{"compound": "Cr2Se3", "space_group": "R-3", "method": "r²SCAN", "max. atomic spin moment ms [Bohr magnetons]": 2.926, "measured": "ordered moment = 2.6 μB (for Cr, 6.5 K, quoted from the magnetic structure study of Adachi et al.)"}
{"compound": "In2GaAl3P6", "space_group": "Cm", "method": "GFN1-xTB (tight binding)", "bulk modulus K [GPa]": 70}
{"compound": "Be3Zn3Se3TeS2", "space_group": "P31m", "method": "MACE-MPA-0 (machine-learned potential)", "Debye temperature from elastic wave velocities [K]": 335.6}
{"compound": "Bi3SbSe3Te3", "space_group": "Pm, no. 6", "method": "PBE+D3(BJ)", "a [angstrom]": 7.341, "b-axis length [angstrom]": 4.236, "cell parameter along the c axis [angstrom]": 10.08, "mass density [g cm⁻³]": 7.477, "avg. NN distance rNN [angstrom]": 2.940, "lattice angle β of the conventional cell [°]": 104.1}
{"compound": "Ba3Ac", "space_group": "P63/mmc", "system": "Y substituting for Ba, 1 in 18", "method": "r²SCAN", "density of states N(E) averaged over approximately EF ± 0.4 eV [states/eV per atom]": 1.683}
{"compound": "stannic oxide", "space_group": "P6422, no. 181", "method": "PBE0@PBE", "calculated bandgap [eV]": 4.43, "measured": "SnO2 (phase not stated): band gap = 3.6 eV (macroscopic bulk)"}
{"compound": "titanium monoaluminide", "space_group": "C2/m, no. 12", "system": "(010) face, t_film = 10.2 Å", "method": "r²SCAN", "surface formation energy [J/m²]": 2.01}
{"compound": "Ga3PAsSb", "space_group": "P3m1, no. 156", "system": "gallium-site cadmium (next to 1 As and 3 P), sublattice concentration 1/12", "method": "PBE", "ΔE_sub [eV]": 0.48}
{"compound": "SnBiSbTe4", "space_group": "R3m", "system": "sheet, 2 layers", "method": "PBE", "remark": "doubtful", "ionisation energy [eV]": 4.83}
{"compound": "KNa2AsO4", "space_group": "I-42m, no. 121", "system": "arsenic-site tin, sublattice concentration 1/4", "method": "r²SCAN", "cell spin magnetic moment [Bohr magnetons]": 1, "max. atomic spin moment ms [Bohr magnetons]": 0.200}
{"compound": "Mg4SiGe", "space_group": "P4/mmm, no. 123", "method": "HSE03", "calculated bandgap [eV]": 0.27}
{"compound": "MgZn3Te4", "space_group": "P63mc, no. 186", "method": "PBE+D3(BJ)", "remark": "doubtful: it includes the strain energy of another functional's geometry", "ΔHf [eV atom⁻¹]": -0.46}
{"compound": "α-elemental tin", "space_group": "Fd-3m, no. 227", "system": "(111) face, 7.5-Å-thick slab passivated with hydrogen", "method": "PBEsol", "calculated bandgap [eV]": 0.29, "measured": "bulk Sn (Fd-3m): band gap = 0 eV (at an unstated temperature)"}
{"compound": "NaBaP", "space_group": "P-62m, no. 189", "system": "(10-10) face, t_film = 13.6 Å", "method": "HSE06@PBE", "ionisation energy [eV]": 2.81}
{"compound": "SnSiGe2", "space_group": "Cm, no. 8", "method": "RPBE", "density of states N(E) averaged over approximately EF ± 0.4 eV [states/eV per atom]": 0.085}
{"compound": "LiCu", "space_group": "P4/mmm", "method": "PBEsol", "product of resistivity and electron mean free path along the c direction [10⁻¹⁶ Ω m²]": 8.753}